Formula & Space group & System & experiment & Theory & Remark & Result \\
\hline
fcc metallic silver(110) surface & - & 8.5 Å film & Ag (Fm-3m): mean surface energy 1.14 J/m² (crystal-vapour) & PBE & doubtful: it includes the strain energy of another functional's geometry & E$_{surf}$ 0.84 J/m^2 \\
Sb$_2$InP$_3$(11-20) surface & P-6m2 & 9.2 Å film & - & r²SCAN+D3(BJ) & - & calculated band gap E$_g$ 0.00 eV \\
Hf$_6$C$_5$N & C2/m & - & - & r²SCAN+rVV10 & - & density of states within about 0.4 eV of the Fermi energy 0.127 states/eV per atom \\
Li6Cl4IBr & Cmmm & - & - & PBEsol & - & calculated band gap E$_g$ 5.00 eV \\
Fe & Fm-3m & (001) surface, 18.7 Å film & - & PBEsol & doubtful & average nearest-neighbour interatomic distance 2.379 Å; geometric slab thickness excluding atomic radii 16.96 Å; shortest nearest-neighbor distance 2.341 Å \\
CaC2-type barium dioxide(001) surface & - & 6.8 Å film & - & PBEsol & - & VBM depth below vacuum 4.38 eV \\
yttrium monochloride & R-3m & two-dimensional (2D) nanosheet, 3 layers & - & PBE+D3(BJ) & - & work function φ 4.76 eV \\
Ni$_2$CuAl$_3$ intermetallic & P4mm & neutral antisite copper on the aluminum sublattice (next to 8 Al, 1 Cu and 5 Ni), 24-atom cell, from the pure elements & - & MACE-MPA-0 (machine-learned potential) & - & defect formation enthalpy ΔH$_f$ 0.52 eV \\
ordered Sc$_{0.8}$Al$_{0.2}$N(100) surface & C2/m & 13.5 Å film & - & PBEsol & - & work function φ 3.25 eV \\
ordered PbTe$_{0.25}$S$_{0.75}$ & Pm-3m & - & - & PBE & - & ρ$_{calc}$ 7.411 g cm⁻³; average nearest-neighbour interatomic distance 3.089 Å; lattice constant a 6.178 Å; average distance between S and its 6 nearest neighbours 3.089 Å; average distance between Te and its 6 nearest neighbours 3.089 Å \\
TaSTe & I-4m2 & neutral Ta vacancy, 24-atom cell, from the pure elements & - & r2SCAN & - & defect formation enthalpy ΔH$_f$ 2.07 eV \\
RhCo intermetallic & R-3m & (10-10) slab, 3.8 Å film & - & PBE & - & density of states within about 0.2 eV of the Fermi energy 1.615 states/eV per atom; spin polarization around the Fermi energy -45.16 %; max. atomic spin moment m$_s$ 2.039 μ_B \\
Li$_{12}$Cl$_9$I$_2$Br & C2/m & - & - & MACE-MPA-0 (machine-learned potential) & - & bulk modulus 28 GPa \\
MoO2 & Fd-3m & (001) surface, 8.1 Å film & - & PBEsol & doubtful: the gap is so narrow that the bands may be crossed or inverted & calculated E$_g$^dir 0.092 eV \\
Ga2Al3P4As & R3m & - & - & PBEsol & - & bulk modulus 83 GPa \\
CsRbO6Cl2 & R3m & Se substituting for Cl (site 2 of 2), 1 in 6 & - & PBE & - & energy of substitution -1.47 eV \\
columbium(110) surface & Im-3m & 9.4 Å film & Nb (Im-3m): mean surface energy 2.1 J/m² (high temperature, near melting point) & r2SCAN & doubtful: it includes the strain energy of another functional's geometry & E$_{surf}$ 2.20 J/m^2 \\
cobalt hafnium zirconium silicide Co$_4$HfZrSi$_4$ & P4/mmm & - & - & r2SCAN & - & lattice constant a 3.709 Å; lattice constant c 9.569 Å \\
ordered Ga$_{0.75}$Al$_{0.25}$As(11-20) surface & P3m1 & 10.1 Å film & - & PBE & - & average nearest-neighbour interatomic distance 2.469 Å; geometric slab thickness excluding atomic radii 8.546 Å; shortest nearest-neighbor distance 2.425 Å \\
iridium nickel silicide Ir$_2$NiSi$_6$ & Immm & (100) slab, 7.8 Å film & - & RPBE & doubtful: it includes the strain energy of another functional's geometry & E$_{surf}$ 1.28 J/m^2 \\
Zr2CN & R-3m & (10-10) surface, 5.7 Å film & - & PBEsol & - & E$_{surf}$ 3.44 J/m^2 \\
lithium metaniobate & C2/m & - & LiNbO3 (rhombohedral, R3c): formation enthalpy -1342 kJ/mol (powder, 298 K, oxide melt solution calorimetry with thermochemical cycle) & MACE-MPA-0 (machine-learned potential) & - & heat of formation -2.59 eV per atom \\
Zn2SSe & P3m1 & neutral Zn vacancy (next to 1 S and 3 Se), 36-atom cell & - & PBEsol & - & average displacement of first-nearest-neighbor atoms away from the defect site -0.173 Å; max. displacement of host atoms 0.202 Å \\
Al$_4$GeO$_8$(001) surface & C2/m & 22.9 Å film & - & PBEsol & - & EA 4.92 eV \\